Calculated properties

At the PBEsol level, HfMoAs2O2 (C2/m, No. 12) shows a density of states N(E) averaged over approximately E_F ± 0.4 eV of 0.311 states/eV per atom. According to PBEsol, KMgHBr2 (Pmmm, No. 47) (remark: without LO-TO splitting) has a highest optical phonon frequency at Γ of 1340 1/cm. At the PBE+D3(BJ) level, NbMoS2Se2 (P3m1, No. 156) ((0001) biaxial strain, ε = +0.8%) shows a cell volume per atom of 19.4 Å3/atom. According to PBE, a free-standing 2D crystal of InS has an electron affinity (EA) of 4.66 eV. At the PBEsol level, cubic perovskite CsCaF3 (under +3.38% shear between [110] and [001]) shows a static ε_r of 9.6. At the PET-OMAD-S (machine-learned potential) level, Ta5NbC6 (C2/m, No. 12) (uniaxial [100] strain of +0.8%) shows a strain energy E_s of 0.643 meV atom⁻¹ and an axial stress under uniaxial loading (tensile positive) of 2.369 GPa. At the PET-OMat-S (machine-learned potential) level, Cu2SnS3 (Cc, No. 9) shows a cell volume per atom of 20.4 Å3/atom. Experimentally, it has a volume of 20.11 Å³/atom (diffraction). At the optB86b-vdW level, Ti3Co3PbSi2 (P-62m, No. 189) shows a cell volume per atom of 14.3 Å3/atom. According to PBEsol, SrPbZr2O6 (I-42m, No. 121) ((001) biaxial strain, ε = +3%) has a hole effective mass (harmonic mean over directions) of 1.596 m0, a strain energy E_s of 20.50 meV atom⁻¹ and an average in-plane stress (tensile positive) of 7.634 GPa. At the PBE level, HfTi2NiSi4 (Pm, No. 6) (at a pressure of 15 GPa) shows a N(E_F) of 0.448 states/eV per atom. According to PBE, SnPb2Ge3 (I-4m2, No. 119) ((001) biaxial strain, ε = -0.75%) has a cell volume per atom of 32.1 Å3/atom. According to GLLB-SC, NaNO2 (Imm2, No. 44) (uniaxial [001] strain of -1.6%) has a calculated electronic band gap of 4.57 eV. As measured, unstrained NaNO2 (Imm2) has an optical gap of 3.14 eV (293 K). According to LAK, RbScF4 (P4/mbm, No. 127) has a calculated electronic band gap of 6.91 eV. According to PBE+D3(BJ), Al3B3N4As2 (P3m1, No. 156) has a density of states N(E) averaged over approximately E_F ± 0.4 eV of 0.127 states/eV per atom. According to PBEsol, Sn2BiNbO6 (Pmm2) has a formation enthalpy of -1.68 eV/atom. At the GFN1-xTB (tight binding) level, W3MoSe7Te (Cm) (+1.12% shear strain between [001] and [010]) shows a hole effective mass (harmonic mean over directions) of 1.014 m0, a strain energy E_s of 0.556 meV atom⁻¹ and a shear stress τ of 0.836 GPa. According to PET-MAD-S 1.6+D3(BJ) (machine-learned potential), Si3As4 (P31c, No. 159) ((0001) biaxial strain, ε = -3.6%) has a cell volume per atom of 21.7 Å3/atom. At the r2SCAN level, GeSi3 (C2/m, No. 12) (at a pressure of 2 GPa) shows a cell volume per atom of 20.3 Å3/atom. At the r2SCAN level, Zn2Cd4SeTe5 (Pmm2) (+0.8% biaxial strain in the (010) plane) shows a distance from cadmium to the furthest atom in its first coordination sphere of 2.832 Å and an ε_⊥ (normal to the (010) plane) of -0.670 %. At the LDA level, NbSnTe4 (P3m1, No. 156) (fixed VSnTe4 cell) shows a density of states N(E) averaged over approximately E_F ± 0.2 eV of 0.813 states/eV per atom. According to HSE06@PBE, Sn3S5Se (P3m1, No. 156) (at a pressure of 1.5 GPa) has a calculated E_g (direct) of 1.935 eV. At the PBE level, K2TaBiO6 (Fm-3m) shows a formation enthalpy of -1.87 eV/atom. At the HSE06@PBE level, InGaS2 (R3m, No. 160) ((0001) biaxial strain, ε = -2%) shows a calculated E_g (direct) of 2.145 eV. At the PBEsol level, GaP (R-3m) (remark: without LO-TO splitting) shows a highest optical phonon frequency at Γ of 458 1/cm. As measured, GaP (zincblende, F-43m) has a highest zone-centre phonon of 365 cm⁻¹ (quoted experimental phonon frequency). According to optB86b-vdW, Sc2Nb2AuAg (P-1, No. 2) (C2/m configuration) has a density of states N(E) averaged over approximately E_F ± 0.4 eV of 0.799 states/eV per atom. According to PET-OMAD-S (machine-learned potential), CsRbLi4Br6 (C2/m, No. 12) has a Hill shear modulus of 9.95 GPa, a Hill Young's modulus E_H of 25.58 GPa, a Poisson's ratio (Voigt–Reuss–Hill average) of 0.286, a polycrystalline longitudinal sound velocity of 3.013 km/s, a v_t (polycrystal) of 1.649 km/s and a Debye temperature derived from elastic moduli of 181.5 K. At the LDA level, Ca2LaNbO6 (Pmm2, No. 25) shows an electron effective mass of 0.63 m0. According to LAK, InWO3 (Pm-3m, No. 221) (initially R3c) (remark: doubtful: it includes the strain energy of another functional's geometry) has an energy relative to the Pm-3m phase of -0.02 meV atom⁻¹. At the r2SCAN level, zinc-blende GaSb (F-43m) shows a calculated E_g (direct) of 0.390 eV. As measured, it has a band gap of 0.73 eV (zincblende, 300 K). According to r2SCAN, TaNbN2 (P3m1) (remark: doubtful: it includes the strain energy of another functional's geometry) has a formation enthalpy of -0.94 eV/atom. According to LDA, Cu2FeSnS4 (Fmm2, No. 42) (uniaxial [100] strain of +0.5%) has a calculated electronic band gap of 0.00 eV. Experimentally, unstrained Cu2FeSnS4 (I-42m) has a band gap of 1.5 eV. At the PET-OMAD-S (machine-learned potential) level, L12 NbCo3 (Pm-3m, No. 221) ((001) biaxial strain, ε = -2%) shows a strain energy E_s of 10.51 meV atom⁻¹ and an average in-plane stress (tensile positive) of -7.409 GPa.